First-principles data

Calculations on GaCr$_{8}$Ge$_{3}$C$_{4}$ (space group P-6m2) with DFT-r2SCAN yield a maximum local magnetic moment of 2.04 μ_B, a spontaneous magnetization of 0.09 T, a magnitude of the spin polarisation of the Fermi-level density of states of 14 % and an energy gain of the FM state over the most stable alternative spin configuration of -65 meV per magnetic atom.

With r2SCAN+U+rVV10, we obtain for NiAl2O4 (space group R-3m) (remark: the magnetic order is undecided) a maximum local magnetic moment of 1.71 μ_B, a spontaneous magnetization of 0.31 T and an energy gain of the FM state over the most stable alternative spin configuration of 0.0 meV per magnetic atom.

With r2SCANh, we obtain for Ni$_{3}$Ca$_{6}$NaO$_{12}$ (space group C2) (remark: the magnetic order is undecided) a maximum local magnetic moment of 0.93 μ_B, a spontaneous magnetization of 0.05 T and an energy gain of the FM state over the most stable alternative spin configuration of 0.0 meV per magnetic atom.

With DFT-r2SCAN, we obtain for GaMo3N5 (space group Pna21) a maximum local magnetic moment of 0.81 μ_B, a spontaneous magnetization of 0.00 T, a magnitude of the spin polarisation of the Fermi-level density of states of 0.00 % and an energy gain of the FM state over the most stable alternative spin configuration of -84 meV per magnetic atom.

With DFT-r2SCAN, we obtain for Al$_{2}$FeTa (space group Pnma) a maximum local magnetic moment of 2.02 μ_B, a spontaneous magnetization of 0.00 T, a magnitude of the spin polarisation of the Fermi-level density of states of 0.00 % and an energy gain of the FM state over the most stable alternative spin configuration of -29 meV per magnetic atom.

Calculations on CoNi2Ge2 (space group Pnma) with DFT-r2SCAN yield a maximum local magnetic moment of 0.91 μ_B, a spontaneous magnetization of 0.00 T, a magnitude of the spin polarisation of the Fermi-level density of states of 0.00 % and an energy gain of the FM state over the most stable alternative spin configuration of -15 meV per magnetic atom.

Calculations on Ir$_{2}$CoS$_{5}$ (space group P2$_{1}$/m) with r2SCAN+rVV10 yield a maximum local magnetic moment of 1.69 μ_B, a spontaneous magnetization of 0.00 T, a magnitude of the spin polarisation of the Fermi-level density of states of 0.00 % and an energy gain of the FM state over the most stable alternative spin configuration of -150 meV per magnetic atom.

With DFT-r2SCAN, we obtain for PtIrMn$_{2}$ (space group Cmmm) a maximum local magnetic moment of 3.80 μ_B, a spontaneous magnetization of 0.00 T, a magnitude of the spin polarisation of the Fermi-level density of states of 0.00 % and an energy gain of the FM state over the most stable alternative spin configuration of -136 meV per magnetic atom.

Calculations on Mn3IrAl2 (space group Amm2) with DFT-r2SCAN yield a maximum local magnetic moment of 3.54 μ_B, a spontaneous magnetization of 0.00 T, a magnitude of the spin polarisation of the Fermi-level density of states of 0.00 % and an energy gain of the FM state over the most stable alternative spin configuration of -158.9 meV per magnetic atom.

With r2SCAN+rVV10, we obtain for V$_{2}$TiS$_{7}$ (space group Pmmn) (remark: the magnetic order is undecided) a maximum local magnetic moment of 1.03 μ_B, a spontaneous magnetization of 0.13 T, a magnitude of the spin polarisation of the Fermi-level density of states of 84 % and an energy gain of the FM state over the most stable alternative spin configuration of 3 meV per magnetic atom.

With DFT-PBEsol, we obtain for GaCr$_{2}$Ti (space group Fm-3m) a maximum local magnetic moment of 1.99 μ_B, a spontaneous magnetization of 0.00 T, a magnitude of the spin polarisation of the Fermi-level density of states of 0.00 % and an energy gain of the FM state over the most stable alternative spin configuration of -96 meV per magnetic atom.

With DFT-r2SCAN, we obtain for IrCuO$_{2}$ (space group Pmmm) (remark: the magnetic order is undecided) a maximum local magnetic moment of 0.40 μ_B, a spontaneous magnetization of 0.00 T, a magnitude of the spin polarisation of the Fermi-level density of states of 0.00 % and an energy gain of the FM state over the most stable alternative spin configuration of -4 meV per magnetic atom.

With r2SCAN+rVV10, we obtain for LaMn2SnBi5 (space group P21/m) a maximum local magnetic moment of 3.96 μ_B, a spontaneous magnetization of 0.00 T, a magnitude of the spin polarisation of the Fermi-level density of states of 0.00 % and an energy gain of the FM state over the most stable alternative spin configuration of -67 meV per magnetic atom.

With r2SCAN+U, we obtain for bixbyite Ti$_{2}$O$_{3}$ (space group Ia-3) a maximum local magnetic moment of 0.73 μ_B, a spontaneous magnetization of 0.42 T and an energy gain of the FM state over the most stable alternative spin configuration of 4 meV per magnetic atom.

With DFT-HSE06, we obtain for Al$_{5}$GeV$_{3}$SiO$_{16}$ (space group P1) a maximum local magnetic moment of 1.50 μ_B, a spontaneous magnetization of 0.00 T and an energy gain of the FM state over the most stable alternative spin configuration of -16 meV per magnetic atom.

With r2SCAN+U, we obtain for monoclinic NiNaO$_{2}$ a maximum local magnetic moment of 0.99 μ_B, a spontaneous magnetization of 0.00 T and an energy gain of the FM state over the most stable alternative spin configuration of -4.3 meV per magnetic atom. Experiment gives NiNaO2 (C2/m) an ordered moment of 1 μB (monoclinic Jahn-Teller distorted layered structure, powder, for Ni, neutron diffraction).